Simulation summary

| formula | symmetry | case | functional | result | lab value |
|---|---|---|---|---|---|
| TaSnS4 | P21/m | Nb substituting for Ta, 1 in 4 | r2SCAN+D3(BJ) | average DOS within approximately ±0.4 eV of the Fermi level 0.248 states/eV per atom | - |
| SrMg₅ | P4/mmm, no. 123 | neutral magnesium-site vacancy (V_Mg) (site 2 of 3), 54 atoms per supercell | HSE03 | average DOS within approximately ±0.4 eV of the Fermi level 0.445 states/eV per atom | - |
| Cu3Au-type VIr₃ | - | substitutional cobalt on the iridium site (Co_Ir), 1-in-24 replacement | HSE12s | average DOS within approximately ±0.4 eV of the Fermi level 0.348 states/eV per atom | - |
| Ba₄Ga | I4/m, no. 87 | - | BLYP | average DOS within approximately ±0.4 eV of the Fermi level 0.929 states/eV per atom | - |
| MgLa₃In₁₂ | P4/mmm, no. 123 | neutral indium-site vacancy (V_In) (site 4 of 5), 32 atoms per supercell | r2SCAN+D3(BJ)-ATM | average DOS within approximately ±0.4 eV of the Fermi level 0.447 states/eV per atom | - |
| TaNbW₂C₃ | R3m, no. 160 | - | SOGGA | average DOS within approximately ±0.4 eV of the Fermi level 0.445 states/eV per atom | - |
| Mo₅B₂P | Fmmm, no. 69 | substitutional selenium on the phosphorus site (Se_P), 1-in-4 replacement | hybrid DFT (HSE06) | average DOS within approximately ±0.4 eV of the Fermi level 0.505 states/eV per atom | - |
| D024 ZrPt3 | P63/mmc | - | HISS | average DOS within approximately ±0.4 eV of the Fermi level 0.102 states/eV per atom | - |
| NiAl2O4 | I41/amd | W substituting for Ni, 1 in 4 | DFT (LDA) | average DOS within approximately ±0.4 eV of the Fermi level 0.568 states/eV per atom; spin polarisation of the electronic states near the Fermi level -66.05 %; net spin magnetisation per cell 4.028 μB; maximum site-projected spin moment 1.249 μB | - |
| 1T-PtSe2 | P-3m1 | Cd substituting for Pt, 1 in 9 | GFN1-xTB (tight binding) | average DOS within approximately ±0.4 eV of the Fermi level 0.457 states/eV per atom | - |
| V₃Te₄Se₂ | Cm, no. 8 | - | DFT (LDA) | average DOS within approximately ±0.4 eV of the Fermi level 0.672 states/eV per atom | - |
| Sc2CoSi2 | C2/m | neutral Sc vacancy (10-fold site), 30-atom cell | DFT (LDA) | average DOS within approximately ±0.4 eV of the Fermi level 0.702 states/eV per atom | - |
| KFe₂Se₃ | Cmcm, no. 63 | - | DFT-PBEsol | average DOS within approximately ±0.4 eV of the Fermi level 0.700 states/eV per atom; spin polarisation of the electronic states near the Fermi level -5.55 %; maximum site-projected spin moment 0.158 μB | ordered moment = 2.1 μB (for Fe, 5 K, neutron powder diffraction) |
| MoIr₂Al₈ | Immm, no. 71 | - | hybrid DFT (HSE06) | average DOS within approximately ±0.4 eV of the Fermi level 0.185 states/eV per atom | - |
| Co2ZrSi2 | I4/mmm | - | DFT (LDA) | average DOS within approximately ±0.4 eV of the Fermi level 0.594 states/eV per atom | - |
| PdCu6 | P4/mmm | - | DFT-PBEsol | average DOS within approximately ±0.4 eV of the Fermi level 0.315 states/eV per atom | - |
| La₂PtAl₃ | R3̄m, no. 166 | substitutional lead on the aluminum site (Pb_Al), 1-in-12 replacement | hybrid DFT (HSE06) | average DOS within approximately ±0.4 eV of the Fermi level 0.474 states/eV per atom | - |
| Sr₂Pt₆BP | R3̄m, no. 166 | neutral phosphorus self-interstitial (Pᵢ), 30 atoms per supercell | DFT (r2SCAN) | average DOS within approximately ±0.4 eV of the Fermi level 0.366 states/eV per atom | - |
| LaCu2Zn2 | I4/mmm | neutral Zn-on-La antisite, 25-atom cell | r2SCAN+D3(BJ) | average DOS within approximately ±0.4 eV of the Fermi level 0.532 states/eV per atom | - |
| PtAgCu₂ | I4/mmm, no. 139 | - | hybrid DFT (HSE06) | average DOS within approximately ±0.4 eV of the Fermi level 0.212 states/eV per atom | - |
| FeCo₂Ni | P3m1, no. 156 | - | HSE12 | average DOS within approximately ±0.4 eV of the Fermi level 0.295 states/eV per atom; spin polarisation of the electronic states near the Fermi level -28.95 %; maximum site-projected spin moment 3.393 μB | - |
| WPt₁₂ | Im3̄, no. 204 | neutral interstitial carbon atom (Cᵢ), 26 atoms per supercell | DFT (r2SCAN) | average DOS within approximately ±0.4 eV of the Fermi level 0.925 states/eV per atom | - |
| Sc₄FeCo₃ | Fmmm, no. 69 | - | DFT (r2SCAN) | average DOS within approximately ±0.4 eV of the Fermi level 0.528 states/eV per atom | - |
| Pd₆AlSn₂ | P6̄2m, no. 189 | substitutional zinc on the tin site (Zn_Sn), 25% Zn doping | MS-B86bl | average DOS within approximately ±0.4 eV of the Fermi level 0.381 states/eV per atom | - |